{"compound": "alpha-Fe", "method": "BLYP", "total magnetic moment per atom [μB per atom]": 2.22, "experiment": "saturation moment per atom = 2.22 μB (magnetization)"}
{"compound": "cubic SrTiO3", "space_group": "Pm-3m", "method": "revPBE+D3", "shear modulus of a randomly oriented polycrystal [GPa]": 115, "isotropic modulus of elasticity E [GPa]": 282, "effective isotropic Poisson ratio": 0.230, "C11 [GPa]": 331, "C12 [GPa]": 95.7, "C13 [GPa]": 95.7, "experiment": "shear modulus = 117 GPa (perovskite, isotropic aggregate value), Young's modulus = 285 GPa, Poisson's ratio = 0.24, C11 = 318.1 GPa (cubic, single crystal), C12 = 102.5 GPa (single crystal, 293 K, ultrasonic)"}
{"compound": "Magnéli phase V4O7", "method": "DFT-HSE06", "spin moment per V atom [μB]": 1.48}
{"compound": "In2Te3", "space_group": "Imm2", "method": "HSEsol", "theoretical smallest valence-to-conduction band separation at the same k-point [eV]": 0.95, "experiment": "In2Te3 (F-43m): smallest direct gap = 1.14 eV (298 K)"}
{"compound": "K4Nb2S11", "space_group": "Pca21", "method": "revPBE+D3", "E_f [eV per atom]": -0.96}
{"compound": "Bi4O3(BO3)2", "space_group": "P21/c", "method": "HSEsol", "theoretical bandgap [eV]": 4.01, "experiment": "band gap = 3.02 eV"}
{"compound": "cubic Laves phase LaAl2", "space_group": "Fd-3m", "method": "HSEsol", "volume [Å³/atom]": 22.0}
{"compound": "jamesonite (Pb4FeSb6S14)", "method": "HSE06+D3", "remark": "D3 may have made this false; near a switch in D3", "C33 [GPa]": 73.7, "C44 [GPa]": 27.9, "C66 [GPa]": 15.7}
{"compound": "trirutile CoSb2O6", "method": "PBE+U", "spin moment per Co atom [μB]": 2.58, "experiment": "ordered moment = 3.3 μB (powder, for Co, neutron diffraction)"}
{"compound": "Pd2Si", "space_group": "P-62m", "method": "RPBE", "E_f [eV per atom]": -0.66, "experiment": "formation enthalpy = -240 kJ/mol (298 K)"}
{"compound": "NbMn2 Laves phase", "method": "PBE+D3", "E_f [eV per atom]": -0.19, "experiment": "formation enthalpy = -45.04 kJ/mol (C14 Laves, MgZn2-type, 298 K, drop isoperibolic calorimetry in Ni bath)"}
{"compound": "1T-TiSe2", "space_group": "P-3m1", "method": "vdW-DF-cx", "K_0 [GPa]": 41}